Calculated properties

formula & space group & functional & remark & volume [Å³/atom] & observed \\
\hline
tetragonal Cu$_2$P & P4/nmm, No. 129 & PET-MAD-S 1.6 (machine-learned potential) & - & 12.7 & - \\
monoclinic MgZn$_3$SSe$_3$ & Cm, No. 8 & HSE06 & - & 23.1 & - \\
tetragonal ZnAl$_2$Se$_4$ & I-42m, No. 121 & PET-MAD-S 1.6 (machine-learned potential) & - & 24.0 & ZnAl2Se4 (I-4): volume 23.58 Å³/atom (diffraction) \\
orthorhombic RhPdAu$_7$ & Imm2, No. 44 & PBEsol & - & 16.3 & - \\
triclinic Pb$_2$SnMgTeS$_3$ & P-1, No. 2 & PET-OMAD-S (machine-learned potential) & - & 25.1 & - \\
orthorhombic YbBr$_2$ & Pbca, No. 61 & PBEsol & - & 28.2 & YbBr2 (Pnnm): volume 33.46 Å³/atom (diffraction) \\
tetragonal Sr$_4$Li$_3$AgTe$_4$F$_4$ & I-42m, No. 121 & HSE06 & - & 22.3 & - \\
rhombohedral MgHgI$_2$ & R-3m, No. 166 & HSE06 & - & 46.1 & - \\
monoclinic Cs$_2$TaF$_2$Br$_4$ & C2/m, No. 12 & SevenNet-0 (machine-learned potential) & - & 35.9 & - \\
tetragonal BaCaPb & P4/nmm, No. 129 & SevenNet-0 (machine-learned potential) & doubtful: it relaxed to a cell whose proportions differ from the given one's by over 8% & 40.4 & - \\
zinc blende SnC & - & vdW-DF-cx & - & 16.2 & - \\
orthorhombic Ta$_2$Ti$_3$C$_5$ & Immm, No. 71 & r2SCAN+rVV10 & - & 10.5 & - \\